Computed values

formula; space group; system; functional; remark; result; experiment
trigonal Ga4TeSe3; P3m1, trigonal; +1% axial strain along [0001] at fixed cross-section; SevenNet-0+D3(BJ) (machine-learned potential); without LO-TO splitting; top zone-centre optical mode 281 cm-1; -
Cs4LiFeBr8; P4/mmm; +1.5% biaxial strain in the (001) plane; PET-OMat-S (machine-learned potential); -; mean atomic volume 48.5 Å³ per atom; -
tetragonal TiHfCa3O7; I4mm, tetragonal; -; PBE0; -; calculated lowest direct bandgap 4.335 eV; -
monoclinic Co5Ir; C2/m, monoclinic; under uniaxial strain of +1.5% in the [100] direction; LDA; -; net magnetic moment μ 1.22 μB/atom; -
orthorhombic TiZrSrBaO6; Pmmm, orthorhombic; under uniaxial strain of -2.4% in the [010] direction; CHGNet 0.3.0 (machine-learned potential); -; "energy difference ΔE with respect to the unstrained lattice 5.118 meV per atom; σ_uniaxial (tensile > 0) -4.994 GPa"; -
tetragonal CsO2; -; ε_biax = -3.6% in the (001) plane; PBEsol; -; lowest optical phonon frequency at Γ (imaginary shown as negative) 154.4 cm-1; -
monoclinic Ga5InP3As3; Cm, monoclinic; ε_biax = -2.25% in the (001) plane; PET-OMat-S (machine-learned potential); -; "energy difference ΔE with respect to the unstrained lattice 9.401 meV per atom; mean in-plane stress (negative in compression) -2.994 GPa"; -
tetragonal TiSnBa2O6; P4/mmm, tetragonal; ε_biax = +0.5% in the (110) plane; CHGNet 0.3.0 (machine-learned potential); -; "energy difference ΔE with respect to the unstrained lattice 0.595 meV per atom; mean in-plane stress (negative in compression) 1.334 GPa"; -
tetragonal Na; I4/mmm, tetragonal; -; LDA; -; mean atomic volume 33.3 Å³ per atom; Na (Im-3m): volume 37.98 Å³/atom (78 K, diffraction)
SnSi4C5; Cm; +0.5% uniaxial strain along [010]; GFN1-xTB (tight binding); doubtful; harmonic average of the effective mass of holes over crystal directions 0.931 m0; -
tetragonal GeBi2S2Te2; I-4m2, tetragonal; -; PBE; without LO-TO splitting; top zone-centre optical mode 214 cm-1; -
SnO; -; two-dimensional crystal, uniaxially strained by +2.4% along a shortest lattice vector; PBE; -; calculated electronic band gap 2.99 eV; -
La2MnSb4; P-4m2; +1.8% shear strain between [100] and [001]; LDA; -; net magnetic moment μ 0.00 μB/atom; -
antiperovskite Mn3PdN; Pm-3m; spins ferromagnetic; PBE; -; calculated electronic band gap 0.00 eV; -
monoclinic ZrHfO4; Pc, monoclinic; ε_biax = -1% in the (001) plane; r2SCAN; -; mean atomic volume 11.0 Å³ per atom; -
gray selenium (Se); -; -4.5% axial strain along [1-100] at fixed cross-section; PET-OMAD-S+D3(BJ) (machine-learned potential); -; "energy difference ΔE with respect to the unstrained lattice 9.983 meV per atom; σ_uniaxial (tensile > 0) -3.388 GPa"; -
rhombohedral SnSb2Te4; R-3m, rhombohedral; -3.6% axial strain along [11-20] at fixed cross-section; rev-vdW-DF2; -; "energy difference ΔE with respect to the unstrained lattice 10.59 meV per atom; σ_uniaxial (tensile > 0) -2.967 GPa"; -
CsVBr3; P63/mmc; +4.5% biaxial strain in the (10-10) plane; SevenNet-l3i5 (machine-learned potential); not the ground state; lowest optical phonon frequency at Γ (imaginary shown as negative) 17.10 cm-1; -
tetragonal CaFCl; P4/nmm, tetragonal; (001) in-plane biaxial strain of +1.5%, no out-of-plane cell relaxation; optB88-vdW; -; electron effective mass 0.81 m0; -
Y6GaAlN8; C2/m; -; RPBE; -; calculated electronic band gap 0.53 eV; -
orthorhombic CdTlI3; Cmcm, orthorhombic; -; LDA; -; formation energy -0.86 eV/atom; -
wurtzite AlAs; -; -; PET-OMAD-S (machine-learned potential); -; formation energy -0.43 eV/atom; AlAs (F-43m): formation enthalpy -27.8 kcal/mol (298 K)
LaRu2Ge2; I4/mmm; -; rSCAN; -; near-Fermi-level density of states (DOS, window half-width ≈ 0.2 eV) 0.418 states/eV per atom; -
cubic MoC; Fm-3m, cubic; -; PET-OMat-S (machine-learned potential); -; mean atomic volume 10.4 Å³ per atom; -
CdHgPbSe3; P-6; -; PBE; -; near-Fermi-level density of states (DOS, window half-width ≈ 0.2 eV) 0.638 states/eV per atom; -
tetragonal VNiLa2O6; P4/mmm, tetragonal; -; PET-OMat-S (machine-learned potential); -; bulk modulus K 165 GPa; -
monoclinic SnGePb3; Cm, monoclinic; -; PBEsol; -; near-Fermi-level density of states (DOS, window half-width ≈ 0.2 eV) 0.211 states/eV per atom; -
chalcostibite-type CuSbSe2; -; ε_biax = +1.5% in the (001) plane; PBEsol; -; electron effective mass 0.34 m0; -
rhombohedral In2SeS; R3m, rhombohedral; under uniaxial strain of +0.75% in the [0001] direction; PET-OMat-S+D3(BJ) (machine-learned potential); -; lowest optical phonon frequency at Γ (imaginary shown as negative) 44.75 cm-1; -
stishovite (SiO2); P42/mnm, tetragonal; -; PBE; doubtful: it includes the strain energy of another functional's geometry; ΔE (vs. Cmce phase) 158.4 meV per atom; -
Ta3NbN4; C2; +3.38% shear strain between [010] and [100]; PBEsol; -; "harmonic average of the effective mass of holes over crystal directions 0.167 m0; energy difference ΔE with respect to the unstrained lattice 9.280 meV per atom; shearing stress 8.245 GPa"; -
monoclinic GeSi3O8; C2, monoclinic; under uniaxial strain of -1% in the [001] direction; PBEsol; -; "longest O–X distance (X = first-shell neighbor) 1.743 Å; mean strain normal to the load axis -0.051 %"; -